DFT results

CuAl2-type iron digermanide, at 3 GPa by AM05 -> net spin moment 0.37 μB/atom
Heusler NbCo2Al (Fm-3m), +0.8% biaxial strain in the (001) plane by HSE -> softest optical mode frequency at q = 0 (negative if unstable) 208.3 cm-1
tetragonal Sr$_2$CdO$_2$ClBr (I4mm, no. 107) by GGA-PBEsol -> softest optical mode frequency at q = 0 (negative if unstable) 51.72 cm-1, ε$_∞$ (isotropic average) 4.072, mean long-wavelength refractive index 2.018, signed birefringence (n$_ε$ − n$_ω$) -0.001
monoclinic Pb$_2$ZrTiO$_6$ (PZT 50/50) (Cm, no. 8) by HSE06+BSE -> n$_{BSE}$(589 nm) 2.584; vs lab value: PbZr0.5Ti0.5O3 (alloy, P4mm): refractive index 2.54 (film, ellipsometry at 633 nm)
rhombohedral CdHg$_3$Te$_4$ (R3m, no. 160) by LDA -> calculated energy gap 0.00 eV
orthorhombic Cs$_2$MgI$_3$Br (Immm, no. 71) by r²SCAN -> largest normal-mode wavenumber at the simulation cell's Brillouin-zone center 172.9 cm-1, mixing energy relative to Cs$_2$MgBr$_4$ and Cs$_2$MgI$_4$ in the I4/mmm structure -6.189 meV per atom
Zr2MoCu (P4/mmm), on the lattice of Zr2MoAu by HSE -> softest optical mode frequency at q = 0 (negative if unstable) 30.45 cm-1
tetragonal Ti$_2$Ag (I4/mmm, no. 139), -2% uniaxial strain along [100] by r²SCAN -> c 12.08 Å, ρ$_{calc}$ 6.639 g/cm³, mean nearest-neighbor separation 2.820 Å, minimum first-shell distance around Ti 2.789 Å, distance from Ti to its farthest first-shell neighbor 2.924 Å, strain averaged over the two transverse directions 0.709 %; vs lab value: unstrained Ti2Ag (MoSi2 type (C11b), I4/mmm): c = 11.82 Å
SrTiF6 (R-3m) by GGA-PBEsol (remark: without LO-TO splitting) -> highest optical phonon frequency at Γ 622 cm-1
tetragonal Pt$_2$CuAl (I4/mmm, no. 139) by GGA-PBEsol (remark: without LO-TO splitting) -> highest optical phonon frequency at Γ 289 cm-1
monoclinic Mo$_2$S$_2$SeTe (Cm, no. 8), +2% biaxial strain in the (100) plane, other dimensions held by HSEsol -> calculated energy gap 0.88 eV
rhombohedral LiPbF$_3$ (R3m, no. 160) by RPA@r2SCAN -> formation energy -2.71 eV per atom
Hf3ZrTi2Au3Cu3 (Cmm2), -1.2% uniaxial strain along [001] by r²SCAN -> density of states within about 0.4 eV of the Fermi energy 0.517 states/eV per atom, E$_{strain}$ 1.035 meV per atom, uniaxial stress (tension positive) -1.510 GPa
orthorhombic BaTeI (Immm, no. 71) by PET-MAD-S 1.6 (machine-learned potential) -> softest optical mode frequency at q = 0 (negative if unstable) 31.87 cm-1, isotropic average of the lattice thermal conductivity tensor at 300 K 1.095 W m-1 K-1, κ$_l$,avg (300 K, no isotope scattering) 1.097 W m-1 K-1
MgRhPtAl (F-43m) by PET-OMat-S (machine-learned potential) -> V/N 14.6 Å3/atom
orthorhombic CdBe$_2$S$_2$Se (Imm2, no. 44), +0.8% uniaxial strain along [100] by GGA-PBEsol -> V/N 18.0 Å3/atom
tetragonal SiGeS$_4$ (I4$_1$/a, no. 88) by r2SCAN+D3(BJ) -> length of lattice vector a 4.828 Å, c 22.13 Å, ρ$_{calc}$ 2.948 g/cm³, mean nearest-neighbor separation 2.158 Å
tetragonal SrMgGa$_2$Al (I$\bar{4}$m2, no. 119) by PET-OMAD-S (machine-learned potential) -> V/N 21.7 Å3/atom
CaYPd2 (P4/mmm) by HSE -> density of states within about 0.2 eV of the Fermi energy 0.462 states/eV per atom, average electron speed at the Fermi level 5.924 10⁵ m/s, Voigt–Reuss–Hill shear modulus 26.90 GPa, Young's modulus (Voigt–Reuss–Hill average) 70.42 GPa, C$_{11}$ 104.6 GPa, C$_{12}$ 46.28 GPa
hexagonal BaSrMg$_4$Ag$_6$ (P6/mmm, no. 191), +4.5% biaxial strain in the (10-10) plane, other dimensions held by HSE -> calculated energy gap 0.00 eV
CrB2 (R-3m) by GGA-PBEsol -> V/N 7.7 Å3/atom; vs lab value: CrB2 (P6/mmm): volume 7.82 Å³/atom (diffraction)
rhombohedral Ca$_2$CuZn (R3m, no. 160) by rVV10 -> bulk modulus B$_0$ 28 GPa
orthorhombic Au$_4$SnIn (Cmmm, no. 65) by GGA-PBEsol (remark: without LO-TO splitting) -> highest optical phonon frequency at Γ 150 cm-1
cubic NbAlCo$_4$ (F$\bar{4}$3m, no. 216) by PET-OMat-S (machine-learned potential) (remark: without LO-TO splitting) -> highest optical phonon frequency at Γ 386 cm-1